[r²SCAN] Sc5TaN6 (scandium tantalum nitride) [C2/m]: computed band gap Eg = 0.00 eV
[a calculation of effective masses (r2SCAN on HSE06's structure, without spin-orbit coupling)] strontium tetraborate [Pmn21]: splitting between the spin-up and spin-down conduction band minima = 0.00 eV, splitting between the lowest and next conduction bands at the conduction band minimum = 0.44 eV, minimum splitting between the top two valence bands near the VBM = 0.00 eV, lowest hole effective mass in any crystal direction = 2.51 m_e, hole effective mass in the heaviest direction = 11.61 m_e, depth of the highest opposite-spin valence state below the valence band maximum = 0.00 eV
[the study of adsorption in HSE06 (starting from r2SCAN's structures)] Ti-Nb-Ir compound TiNbIr2 [P4/mmm], (102)-oriented surface: hydrogen adsorption energy calculated with the HSE06 hybrid functional = -0.957 eV
[r2SCAN+rVV10] Y4BBr5 [C2/m]: magnetic moment per atom = 0.00 μB per atom
[HSE06, as a correction to r2SCAN] Cu3TaSe2S2 [Cmm2], (110)-oriented surface: HSE06 electron affinity = 2.47 eV, HSE06 ionization potential of the most stable surface = 5.13 eV
[r²SCAN] Ta2GeB [P63/mmc]: G-modulus = 84 GPa, modulus of elasticity = 221 GPa
[r²SCAN] Tc5Si3 [I4/mcm], (111) surface: E_surf = 2.39 J/m²
[r²SCAN] Pr-Ni-Zn compound PrNiZn [P-62m], (20-21)-oriented surface, no spin: E_surf = 1.13 J/m²
[r²SCAN] CuIrO4 (copper iridium oxide) [Cmmm]: G-modulus = 82 GPa, modulus of elasticity = 217 GPa
[an optimally tuned hybrid (PBE-based, with a spin-orbit correction)] Mg3WO6 (magnesium tungsten oxide) [P21/c]: computed Eg^dir − Eg (optimally tuned hybrid) = 0.00 eV
[r2SCAN+U] La2Mo2O7 (lanthanum molybdenum oxide) [Pnnm]: volume = 13.4 Å³ per atom [measured: volume 13.05 Å³/atom (diffraction)]
[r²SCAN] Sr-Ni-Al compound SrNiAl4 [Cmcm]: volume = 18.6 Å³ per atom
[HSE06] ordered Mg0.5Cd0.5Te [P-4m2]: computed min. direct gap = 2.36 eV, computed band gap including spin-orbit coupling = 2.08 eV
[r2SCAN+U+V] MgVO3 (magnesium vanadium oxide) [Cmcm], element: V: average linear-response Hubbard U (r2SCAN) = 5.80 eV, average metal–ligand intersite Hubbard V from linear response (r2SCAN) = 1.34 eV
[GGA-PBEsol] Ba2ZnTeO6 [Fm-3m]: Eb (hydrogenic donor) = 8.1 meV, donor Bohr radius = 44.3 Å, static relative permittivity εr screening a point charge = 20.0
[r²SCAN] copper titanate [P21/c]: formation energy = -2.21 eV/atom
[r²SCAN] Ti-Co-Pt compound TiCoPt [I4mm], (110)-oriented surface: work function = 4.49 eV
[r2SCAN+rVV10] HgSn3SbAs [P21/m]: volume = 26.4 Å³ per atom
[HSE06] Na2Ni(C3H2O3N3)4·6H2O [P-1]: computed min. direct gap = 5.36 eV
[HSE06] He2Ba2CuScO4 [P4/mmm]: computed min. direct gap = 3.98 eV, computed band gap including spin-orbit coupling = 3.57 eV
[r2SCAN+rVV10] ordered HgI1.5Br0.5 [Cm], (20-3)-oriented surface: E_surf = 0.22 J/m²
[r2SCAN+rVV10] La-Cu-Zn compound La2Cu3Zn2 [Cmcm]: formation energy = -0.23 eV/atom
[r²SCAN] Mo3Ni2N (molybdenum nickel nitride) [P4132]: formation energy = -0.27 eV/atom
[r2SCAN+rVV10] Cd12Zn4Se15S [R3m]: magnetic moment per atom = 0.00 μB per atom